Formula & Symmetry & Case & Functional & Remark & Result & lab value \\
\hline
tetragonal SnBaO2Se & P4/mmm & - & DFT (PBE) & - & bulk modulus 76 GPa & - \\
monoclinic WNbSe4 & Cm & - & RPBE & doubtful: it includes the strain energy of another functional's geometry & formation energy per atom -0.60 eV per atom & - \\
orthorhombic Ta2HfC3 & Immm & - & LDA+SOC & - & near-Fermi-level density of states (DOS, window half-width ≈ 0.2 eV) 0.275 states/eV per atom & - \\
hexagonal W2CSi & P-6m2 & - & revPBE & - & near-Fermi-level density of states (DOS, window half-width ≈ 0.2 eV) 0.337 states/eV per atom; mean magnitude of the group velocity on the Fermi surface 4.669 10⁵ m/s & - \\
Cd2Hg3ZnTe6 & P3m1 & P3m1 order with 10% unlike pairs & DFT (PBEsol) & - & V/N 33.4 Å3/atom & - \\
tetragonal hafnium germanate & P-4m2 & - & HSE06@PBE & - & calculated band gap 2.34 eV & - \\
rhombohedral MoVTaC2 & R3m & - & PET-OMAD-S (machine-learned potential) & - & formation energy per atom -0.47 eV per atom & - \\
tetragonal In4PAs3 & P-4m2 & - & AM05 & - & calculated band gap 0.00 eV & - \\
orthorhombic PbGe3S2Se2 & Imm2 & - & DFT (PBE) & - & V/N 24.0 Å3/atom & - \\
rhombohedral CoPtO2 & R-3m & -0.75% biaxial strain in the (0001) plane & DFT (PBE) & - & calculated band gap 0.00 eV & unstrained CoPtO2 (delafossite 3R, R-3m): band gap = 0 eV (metallic, no gap) \\
tetragonal AlCuPt2 & P4/mmm & +3% uniaxial strain along [110] & PET-OMAD-S (machine-learned potential) & - & total energy per atom referenced to zero strain 7.333 meV atom⁻¹; uniaxial stress (tension positive) 5.339 GPa & - \\
hexagonal barium calcium tantalate & P6_3/mmc & - & AM05 & - & CBM effective mass 0.86 m_e & - \\
L10 iron palladium & P4/mmm & - & EAM (force field) & - & shear modulus (VRH average) 55.50 GPa; Young's modulus E in the Hill approximation 150.6 GPa; relative total energy (P63/mmc phase taken as zero) -45.04 meV atom⁻¹ & - \\
MnCr2VO8 & C2/m & - & PBE+U & - & net magnetization 0.67 μ_B/atom & - \\
cubic Pt2Fe21C6 & Fm-3m & - & DFT (PBE) & - & V/N 10.1 Å3/atom & - \\
KSbV2O8 & R-3 & - & PET-OMat-S (machine-learned potential) & - & shear modulus (VRH average) 24.56 GPa; Young's modulus E in the Hill approximation 51.09 GPa; C11 59.30 GPa; C12 -0.37 GPa; C13 -5.43 GPa; C33 70.69 GPa & - \\